Calculated properties

In experiments on MgF2 (P42/mnm), the volume is 10.87 Å³/atom (diffraction). With HSEsol, we obtain for rutile MgF₂ a mean atomic volume of 10.7 Å^3/atom.
With revPBE, we obtain for NbCo3 (P63mc) a mean atomic volume of 12.6 Å^3/atom.
Measurements on MgTe (P63mc) find a volume of 32.42 Å³/atom (diffraction). With SCAN, we obtain for wurtzite MgTe a mean atomic volume of 33.6 Å^3/atom.
Experimentally, TbFeO3 (Pnma) has a volume of 11.39 Å³/atom (diffraction). With GGA-PBEsol, we obtain for TbFeO₃ (Pnma, No. 62) a mean atomic volume of 11.0 Å^3/atom.
Experimentally, Zn2GeO4 (R-3) has a volume of 13.41 Å³/atom (diffraction). With LDA, we obtain for willemite-type Zn₂GeO₄ a mean atomic volume of 12.8 Å^3/atom.
Experimentally, V3Ir (Pm-3n) has a volume of 13.70 Å³/atom (diffraction). With PET-OMat (a learned potential that was trained on PBE), at its own relaxed structure and not DFT's, we obtain for A15 V₃Ir a mean atomic volume of 13.7 Å^3/atom.
Measurements on MnV2O4 (Fd-3m) find a volume of 11.04 Å³/atom (diffraction). Calculations on spinel MnV₂O₄ with HSEsol yield a mean atomic volume of 10.7 Å^3/atom.
In experiments on Rb2AgVS4 (Fddd), the volume is 28.16 Å³/atom (diffraction). Calculations on Rb₂AgVS₄ (Fddd, No. 70) with HSEsol yield a mean atomic volume of 27.7 Å^3/atom.
Experimentally, TiAu (Pm-3m) has a volume of 17.23 Å³/atom (diffraction). With revPBE, we obtain for B11 TiAu a mean atomic volume of 17.5 Å^3/atom.
Measurements on LuPO4 (I41/amd) find a volume of 11.45 Å³/atom (diffraction). Calculations on xenotime-type LuPO₄ with rev-vdW-DF2 yield a mean atomic volume of 11.6 Å^3/atom.
Experiment gives CuCd(SeO3)2 (P21/c) a volume of 14.13 Å³/atom (293 K, diffraction). With vdW-DF2, we obtain for CuCd(SeO₃)₂ (P2₁/c, No. 14) a mean atomic volume of 15.7 Å^3/atom.
When Zr5Pb3 (P63/mcm) is measured, the volume is 23.04 Å³/atom (diffraction). Calculations on Zr₅Pb₃ (P6₃/mcm, No. 193) with r2SCAN-L yield a mean atomic volume of 23.7 Å^3/atom.
When K2Si2O5 (Cc) is measured, the volume is 15.15 Å³/atom (150 K, diffraction). With r2SCAN+rVV10, we obtain for K₂Si₂O₅ (Cc, No. 9) a mean atomic volume of 14.9 Å^3/atom.
As measured, In2Te3 (F-43m) has a volume of 35.18 Å³/atom (diffraction). With AM05, we obtain for In₂Te₃ (Imm2, No. 44) a mean atomic volume of 36.4 Å^3/atom.
In experiments on MnO (Fm-3m), the volume is 10.96 Å³/atom (diffraction). With PBEsol, at 300 K with vibrations, on the crystal relaxed again in that, we obtain for rock salt MnO (Fm3̄m, No. 225) a mean atomic volume of 10.5 Å^3/atom.
When Ba2YbTaO6 (Fm-3m) is measured, the volume is 14.77 Å³/atom (diffraction). With PBE+D3, we obtain for Ba₂YbTaO₆ (Fm3̄m, No. 225) a mean atomic volume of 14.9 Å^3/atom.